First-principles data

Co2Hf2NbN5 [P2_1/m, monoclinic] by r2SCAN => calculated band gap 0.83 eV
NiGa3O3 [C2/m] by r2SCAN => formation energy -1.51 eV/atom
Fe13V8O32 [C2/m, monoclinic] by r2SCAN => ρ 4.77 g/cc, energy above the convex hull of competing phases 27 meV/atom, cohesive energy per atom 5.62 eV/atom, Fermi-level density of states 0.29 per eV per atom
FeIr4Al2B [Amm2], (017) surface by r2SCAN => E_surf 1.83 J m-2
CuGaO3 [Pna2_1, orthorhombic] by r2SCAN => maximum on-site magnetic moment 0.90 μ_B, spontaneous magnetization 0.00 T
monoclinic wolframite-type CuWO4 [P2/c] by r2SCAN+U => maximum on-site magnetic moment 0.74 μ_B, spontaneous magnetization 0.00 T, E(lowest non-FM order) − E(FM) -9 meV per magnetic atom; vs expt.: CuWO4 (triclinic cuproscheelite, P-1): ordered moment 0.67 μB (for Cu)
CoRhZrTe6 [Cm, monoclinic] by r2SCAN+rVV10 => ρ 7.26 g/cc, energy above the convex hull of competing phases 47 meV/atom, cohesive energy per atom 4.06 eV/atom, Fermi-level density of states 0.37 per eV per atom
BaBe5P4 [I-4m2, tetragonal] by r2SCAN => total magnetic moment per atom 0.00 μB per atom